Calculated properties

PBE predicts that KBaFe4As4 in No. 65 has a ΔH_f of -0.43 eV per atom.
GW (G0W0@PBE) predicts that Al3As2Sb in No. 156 has a calculated E_g (direct) of 1.311 eV.
PBE gives Ba2SnPbO6 in No. 225 (under biaxial strain of +1% in the (001) plane) a ρ of 7.355 g/cm^3, a mean nearest-neighbor separation of 2.283 Å, a distance from barium to the closest atom in its first coordination shell of 3.022 Å, a maximum distance from Ba to its first-shell neighbors of 3.045 Å and an ε_zz (z normal to the (001) plane) of -0.531 %.
In the lab, PbO (litharge (tetragonal), P4/nmm) shows a density of 9.35 g/cm³. rev-vdW-DF2 gives PbO in No. 186 a ρ of 8.576 g/cm^3, a mean nearest-neighbor separation of 2.362 Å, a unit cell dimension a of 4.203 Å, a unit-cell parameter c of 5.650 Å and a minimum pair distance r_min around Pb sites of 2.362 Å.
r2SCAN predicts that Co6PtNi in No. 187 (uniaxial strain ∥ [11-20]: +2%) has a near-Fermi-level density of states (DOS, window half-width ≈ 0.2 eV) of 0.546 states/eV per atom, a degree of spin polarisation around E_F of -52.35 % and a largest local spin magnetic moment μ_spin of 1.914 μ_B.
PBE gives In3GaP4 in No. 8 (under biaxial strain of -1% in the (100) plane) an electron band mass of 0.06 mₑ.
PBE+D3(BJ) gives WCl2Br2 in No. 8 (under 3 GPa) a unit cell dimension a of 11.46 Å, a unit-cell edge length b of 6.546 Å, a unit-cell parameter c of 8.110 Å, a ρ of 6.078 g/cm^3, a mean nearest-neighbor separation of 2.405 Å and an average nearest-neighbor distance at the 6-coordinate W site of 2.451 Å.
SevenNet-0+D3(BJ) (machine-learned potential) gives Ag2BaMgP2O8 in No. 164 a lowest optical-branch frequency at the BZ center (negative for an imaginary mode) of -129.5 cm-1.
Measurements on LiCuVO4 (Imma) find a saturation moment per atom of 0.1643 μB (single crystal, in a saturating field, along c, 1.3 K, pulsed-field magnetisation). LDA gives orthorhombic LiCuVO4 (remark: doubtful: the cell isn't fully relaxed) a net spin moment of 0.00 μ_B/atom.
PBEsol predicts that SnPbSi2Ge4 in No. 42 has a unit cell dimension a of 8.262 Å, a unit-cell edge length b of 8.317 Å, a unit-cell parameter c of 11.84 Å, a ρ of 5.493 g/cm^3, a mean nearest-neighbor separation of 2.503 Å and a distance from lead to the closest atom in its first coordination shell of 2.632 Å.
LDA predicts that Se in No. 221 has a near-Fermi-level density of states (DOS, window half-width ≈ 0.2 eV) of 0.488 states/eV per atom and a Fermi velocity averaged over the Fermi surface of 16.11 10⁵ m/s.
r2SCAN+D3(BJ)-ATM predicts that a two-dimensional structure of NaNbCl6 (strained +1.5% along both in-plane axes) has an ionisation energy of 8.04 eV.